DFT results

ZnZr5Ge3 in P6_3/mcm, #193 / LDA / heat of formation -0.8 eV per atom
InScTeO6 in P321, #150 / r2SCAN / heat of formation -2.1 eV per atom
B14As3P11 in P3m1, #156 / r2SCAN+rVV10 / heat of formation -0.4 eV per atom
Li2Si4O9 in Ccc2 / r2SCAN+rVV10 / heat of formation -2.9 eV per atom
Mn2SnO6 in Pnma / r2SCAN+U / heat of formation -1.8 eV per atom
Na2ZnTiO4 in Pc / r2SCAN / heat of formation -2.4 eV per atom
TeO3 in Im-3, #204 / HSE06 / heat of formation -0.7 eV per atom; vs measured: TeO3 (R-3c): formation enthalpy -348 kJ/mol (298 K)
Ga2Ni2SmCa in P4mm, #99 / r2SCAN / heat of formation -0.5 eV per atom
BeCaO2 in P3_121, #152 / r2SCAN / heat of formation -3.1 eV per atom
LiCa7Mg15GaO24 in P3m1 / PBE0 / heat of formation -2.7 eV per atom
NiMnFeSb2P6O24 in P1, #1 / r2SCAN+U / heat of formation -2.1 eV per atom
CsCuUTeSe2 in Cmcm / r2SCAN+rVV10 / heat of formation -1.2 eV per atom
Pt10As3Te17 in Cm, #8, no spin / r2SCAN / heat of formation -0.4 eV per atom
BiPtBaK in Ama2, #40 / r2SCAN+rVV10 / heat of formation -0.7 eV per atom
BaRa4O5 in I4/m, #87 / r2SCAN+rVV10 / heat of formation -2.6 eV per atom
GaPt in Pnma, #62 / r2SCAN / heat of formation -0.7 eV per atom; vs measured: GaPt (P213): formation enthalpy -115 kJ/mol (give or take 0.024, by direct synthesis calorimetry)
Ca4Li4Sb3As in Pmn2_1, #31 / r2SCAN+rVV10 / heat of formation -1.1 eV per atom
InRb2AsTe in Pbcm, #57 / r2SCAN+rVV10 / heat of formation -0.8 eV per atom
Cu2LiSe2 in P-42_1m, #113 / r2SCAN / heat of formation -0.6 eV per atom
PdSi9 in I-4m2, #119 / r2SCAN / heat of formation -0.1 eV per atom
LiAgCdSiO4 in I-4 / r2SCAN+rVV10 / heat of formation -2.0 eV per atom
Bi23Sr7O40 in C2/m, #12 / r2SCAN+rVV10 / heat of formation -1.6 eV per atom
Ca5N3 in C2/c / r2SCAN+rVV10 / heat of formation -0.9 eV per atom
PbPd3Mn2 in P4/nmm, #129 / r2SCAN / heat of formation -0.4 eV per atom
Co12Nd12KSi12 in Cmmm, #65 / r2SCAN+rVV10 / heat of formation -0.6 eV per atom
Ru2AlGeSi in P4/mmm / r2SCAN / heat of formation -0.6 eV per atom
GaMg2SbO6 in R3, #146 / r2SCAN+rVV10 / heat of formation -2.4 eV per atom
Pd2CaNa2 in I4/mmm, #139 / r2SCAN / heat of formation -0.3 eV per atom
N6H24Tl3Mg8RuF27 in R3, #146, no spin / HSE06 / heat of formation -2.0 eV per atom
MgSeO4·3H2O in P2_13, #198 / r2SCAN / heat of formation -1.3 eV per atom
TlPbCdIn5O16H16F8 in P-1, #2 / HSE06+D3 / heat of formation -1.5 eV per atom
Ti25Mo5N29 in P4/m / r2SCAN / heat of formation -1.7 eV per atom